* corundum-type In2O3 (R-3c, #167), (0001) slab, 9.8 Å slab: CHGNet 0.3.0+D3(BJ) (machine-learned potential) surface energy 1.07 J/m2
* trigonal InGaN2 (P3m1, #156), (11-20) slab, 6.7 Å slab: r²SCAN+D4 (remark: doubtful: it includes the strain energy of another functional's geometry) surface energy 1.64 J/m2
* rhombohedral Si7Ge (R3, #146): r2SCAN volume 18.4 Å³/atom
* trigonal ZrAlN2 (P-3m1, #164): PET-MAD-S 1.6 (machine-learned potential) volume 10.5 Å³/atom
* monoclinic GaAlB2N4 (Cm, #8), (010) slab, 5.7 Å slab: PBEsol mean distance to the nearest neighbour 1.584 Å, distance between the film's outermost nuclei 4.661 Å, shortest distance between two atoms 1.441 Å
* monoclinic SnSiO4 (C2, #5): SevenNet-l3i5 (machine-learned potential) shear modulus (Hill average) 15.51 GPa, Young's modulus (Hill average) 38.37 GPa, Poisson's ratio (Hill average) 0.237, longitudinal speed of sound in a polycrystal 3.780 km/s, transverse speed of sound in a polycrystal 2.219 km/s, elastic Debye temperature 276.8 K
* orthorhombic Ti2CoNiSi8 (Cmmm, #65), neutral Si_{Ti}, 24-atom cell, chemical potentials of the pure elements: r2SCAN formation energy 3.94 eV
* Zr3TaSi2Ge2 (Fmmm): PBE mean distance from Ta to its 4 nearest neighbours 2.718 Å
* trigonal InGa3S4 (P3m1, #156), Cl_{S} (site 1 of 4), 2.78% Cl substitution: HSEsol theoretical widest gap near the Fermi level 1.733 eV, largest spin moment on one atom 0.047 μB
* orthorhombic NiZnSn8 (C222, #21), (100) slab, 6.5 Å slab: PBE work function 4.03 eV
* cubic Zn4SeS3 (P-43m, #215): PBEsol+D3(BJ) formation energy -0.71 eV/atom
* tetragonal BaSrBiCl (P4/mmm, #123), (110) slab, 13.2 Å slab: PBEsol surface energy 0.26 J/m2
* NbSbO5 (Cc): PBEsol (remark: doubtful: it includes the strain energy of another functional's geometry) formation energy -2.05 eV/atom
* monoclinic TaW7N8 (Pm, #6), neutral V_{N} (site 8 of 8), 32 atoms/cell: r²SCAN+D3(BJ)-ATM+SOC density of states within about 0.4 eV of the Fermi level 0.412 states/eV per atom
* monoclinic Ga2Al3Sb5 (Cm, #8), (11-20) slab, 4.3 Å slab: PBEsol ionization energy 5.04 eV
* rhombohedral AuInTe2 (R3m, #160), (11-20) slab, 6.9 Å slab: PBE theoretical band gap 0.41 eV
* trigonal CdHgTe2 (P3m1, #156), (11-20) slab, 6.9 Å slab: PBEsol electron affinity 3.90 eV
* orthorhombic CoPt2Al2 (Imm2, #44), (010) slab, 3.7 Å slab: PET-OMat-S (machine-learned potential) surface energy 1.57 J/m2
* orthorhombic Pd2Pt4Ge3 (Amm2, #38), (010) slab, 5.8 Å slab: PET-OMat-S (machine-learned potential) surface energy 1.23 J/m2
* trigonal GaAl2N3 (P3m1, #156): HSE06@PBE theoretical band gap 4.34 eV; vs measured: GaAl2N3 (alloy, P63mc): band gap 4.87 eV (film, optical transmittance and reflectance)
* orthorhombic NiSi (Pmmn, #59), (100) slab, 8.9 Å slab: r2SCAN work function 4.84 eV; vs measured: NiSi (Pnma): work function 4.7 eV
* monoclinic Ga2O3, (100) slab, 12.1 Å slab: PBE ionization energy 7.04 eV
* Pb2SSe (R-3m), (11-20) surface, 8.6 Å film: PET-OMat-S (machine-learned potential) surface energy 0.24 J/m2
* ScFeO3 (R32): r2SCAN (remark: not the ground state) hole mass (harmonic mean over directions) 1.590 m_e, largest spin moment on one atom 4.104 μB; vs measured: ScFeO3 (R3c): ordered moment 3.71 μB (for Fe, roughly, at 5 K)